Calculated properties

compound & symmetry & system & method & remark & result & observed \\
\hline
Mo1 Se4 Ti1 & P-6m2 & +0.75% uniaxial deformation along [0001] & PBE+D3(BJ) & - & calculated energy gap 0.0 eV & - \\
natisite-type lithium titanium silicate & - & (001)-plane biaxial strain: -0.75% & PBEsol & - & hole effective mass mh* harmonically averaged over directions 1.511 m_e; strain energy 0.835 meV per atom; average in-plane stress (σxx + σyy)/2 (tensile > 0) -1.605 GPa & - \\
Ag1 Bi1 O2 & P4mm & - & PBE+D3(BJ) & doubtful: the cell is unstable against strain in DFT & elastic stiffness c11 59.66 GPa; elastic stiffness c12 150.7 GPa; elastic stiffness c13 40.87 GPa; elastic stiffness c33 52.88 GPa; elastic stiffness c44 13.37 GPa & - \\
L12 MgAg3 & - & (001)-plane biaxial strain: +0.5% & EAM (force field) & - & lowest zone-center optical phonon frequency (negative if imaginary) 100.8 cm^-1 & - \\
LaScO3 & R-3c & at 6 GPa & HSEsol & - & calculated energy gap 5.8 eV & LaScO3 (Pnma) at ambient pressure: band gap = 6.0 eV (onset of optical conductivity) \\
K2Mn3O4 & C2/c & - & PBE+U & - & calculated k-mesh bandgap (can be wider than the actual bandgap, values under 0.1 eV given as 0) 1.04 eV & - \\
LiNbO3-type magnesium metasilicate & - & (0001)-plane biaxial strain: +1.2% & PBE & - & hole effective mass mh* harmonically averaged over directions 1.832 m_e; strain energy 3.824 meV per atom; average in-plane stress (σxx + σyy)/2 (tensile > 0) 6.197 GPa & - \\
cubic CsGeBr3 & Pm-3m & - & LDA & - & Poisson's ratio (Hill) 0.266; isotropic aggregate VP 3.364 km/s; transverse acoustic velocity vT in polycrystalline form 1.900 km/s; Debye temperature (elastic) 199.3 K & - \\
Al1 Ga1 In1 Sb3 & P1 & P1-type order, 62% pairs of dissimilar atoms & PBEsol & doubtful: the gap is so narrow that the bands may be inverted & hole effective mass mh* harmonically averaged over directions 0.051 m_e & - \\
Ge3 Si1 Sn4 & Cm & - & r2SCAN & - & electronic DOS in a window of about ±0.2 eV centered on the Fermi energy 0.065 states/eV per atom & - \\
KBiTi2O6 & Amm2 & - & RPBE & doubtful: it includes the strain energy of another functional's geometry & formation enthalpy -2.2 eV atom⁻¹ & - \\
Ir1 Na8 O8 Pt1 & P4/m & +1.2% uniaxial deformation along [110] & PBEsol & - & volume per atom 13 A^3/atom & - \\